We ran HSE06@PBE on NaNO2 (Imm2) (+1.6% uniaxial strain along [010], other dimensions held) and found that its calculated smallest direct gap is 4.612 eV. When unstrained NaNO2 (Imm2) is measured, the optical gap is 3.22 eV (77 K, optical absorption onset).
We ran GGA-PBE on silver dysprosium sulfide (AgDyS2) (R-3m) and found that its density is 6.482 g/cm3, its mean nearest-neighbour (NN) spacing is 2.771 angstrom, its lattice constant a is 4.032 angstrom, its c-axis length is 18.26 angstrom and its average Ag-site bond length (6 nearest neighbors) is 2.801 angstrom.
We ran GGA-PBE on thortveitite (Sc2Si2O7) (C2/m) and found that its shortest Si nearest-neighbour distance is 1.624 angstrom and its longest Si bond length in the first coordination shell is 1.648 angstrom.
When GeSi2N4 (Cc) (+1% biaxial strain in the (001) plane) is calculated with PBE+D3, the calculated electronic band gap is 3.15 eV.
When cubic CsPbBr3 (Pm-3m) (+1.5% uniaxial strain along [110]) is calculated with PET-OMAD-S (machine-learned potential), the min. optical phonon freq. at Γ (imag. as negative) is -26.15 1/cm.
We ran GGA-PBEsol on the Fe-Mn-Pt-Ni compound Fe2MnPt3Ni2 (Pmmm) (remark: not the ground state) and found that its ΔEf is -0.12 eV atom⁻¹.
When WO3 (Im-3) is calculated with GGA-PBEsol, the calculated smallest direct gap is 0.462 eV. In the lab, WO3 (P21/c) shows a smallest direct gap of 3.5 eV (direct optical gap, photoelectrochemical).
When PbAl2GeO6 (P-3m1) is calculated with PBE+D3(BJ), the lattice constant a is 3.100 angstrom, the c-axis length is 14.21 angstrom, the density is 6.033 g/cm3 and the mean nearest-neighbour (NN) spacing is 1.906 angstrom.
When Ti2HfCN2 (I4/mmm) (-3% uniaxial strain along [001]) is calculated with GGA-PBEsol, the cell volume per atom is 10.2 A^3/atom.
When TiNbGe2Si2 (F222) is calculated with GGA-PBEsol, the mean density of states in a window of roughly ±0.2 eV centred on EF is 0.275 states/eV per atom.
We ran GGA-PBE on 2H-GaSb (on the lattice of AlSb) and found that its elastic stiffness constant C44 is 23.29 GPa, its Poisson's ratio (Voigt–Reuss–Hill average) is 0.230, its longitudinal sound velocity vl (polycrystalline) is 3.907 km s⁻¹, its vt (polycrystal) is 2.312 km s⁻¹ and its Debye temperature ΘD from the average sound velocity is 244.8 K. As measured, unstrained GaSb (F-43m) has a longitudinal speed of sound of 4.3 km/s, a transverse speed of sound of 2.52 km/s and a Debye temperature of 267 K. As measured, unstrained GaSb (sphalerite, F-43m) has a Poisson's ratio of 0.3.
We ran GGA-PBEsol on CoAl (R-3m) (remark: doubtful: it includes the strain energy of another functional's geometry) and found that its ΔEf is -0.21 eV atom⁻¹. When CoAl (ξ) is measured, the formation enthalpy is -110 kJ/mol.
When ordered Sn0.25Ge0.25Si0.5O2 (C2) (-2.4% biaxial strain in the (100) plane) is calculated with DFT-LDA, the hole conductivity effective mass (directional harmonic mean) is 2.317 m0, the E_strained − E_unstrained is 1.486 meV per atom and the mean in-plane stress σ∥ (positive = tensile) is -0.746 GPa.
When Fe3Se4 (C2/m) is calculated with GGA-PBEsol, the shortest Se nearest-neighbour distance is 2.331 angstrom and the longest Se bond length in the first coordination shell is 2.518 angstrom.
We ran GGA-PBE on simple cubic As and found that its bulk modulus is 78 GPa. When As (R-3m) is measured, the bulk modulus is 59 GPa.
When InGaO3 (R3c) (-3% biaxial strain in the (0001) plane) is calculated with AM05, the electron effective mass is 0.19 m0.